revPBE predicts that a free-standing 2D crystal of tungsten dioxide has a calculated band gap of 1.37 eV.
r2SCAN predicts that TiNb₂MoN₄ (P3m1) (+0.5% biaxial strain parallel to (112̄0)) has a calculated band gap of 0.00 eV.
HSE06@PBE predicts that GaAlO3 (R32) (R32 order with 75% unlike pairs) has a calculated band gap of 5.85 eV. In the lab, GaAlO3 (alloy, R-3c) shows a band gap of 6.45 eV (film, XPS energy-loss onset).
HSE06@PBE gives yttrium orthoaluminate (R3̄) a calculated band gap of 6.64 eV.
rSCAN predicts that rhombohedral perovskite potassium niobate has a calculated band gap of 2.84 eV.
HSE06 predicts that Sr₃In₃Si₂TaO₁₄ (P321) has a calculated band gap of 4.68 eV.
PBEsol predicts that GaAl₅Sb₆ (Cm) has a calculated band gap of 0.81 eV.
PBE predicts that WMo₃ (R3̄m) (+1.2% uniaxial strain parallel to [11̄00]) has a calculated band gap of 0.00 eV.
PBE predicts that CoNi₂Si₆ (I4/mmm) (at p = 6 GPa) has a calculated band gap of 0.00 eV.
LDA predicts that NaCuTe (P4/nmm) has a calculated band gap of 0.73 eV.
PBE0@PBE gives MgZn₃Te₄ (Pm) a calculated band gap of 2.92 eV. In the lab, MgZn3Te4 (alloy, F-43m) shows a band gap of 2.4 eV (UV-vis-NIR transmittance).
PBEsol predicts that NaCd (Pmmn) (+2.4% uniaxial strain parallel to [100]) has a calculated band gap of 0.00 eV.
HSE06@PBE predicts that MgCdZn₂O₄ (P3m1) (P3m1 ordered phase, 20% dissimilar pairs) has a calculated band gap of 2.10 eV.
PW91 predicts that AuCuO2 (R-3m) has a calculated band gap of 0.00 eV.
PBEsol predicts that CuPt-ordered Ga₂PAs (R3m) has a calculated band gap of 0.66 eV. Experimentally, Ga2PAs (alloy, F-43m) has a band gap of 2.0 eV (300 K).
LDA gives CaC2-type barium peroxide a calculated band gap of 2.03 eV.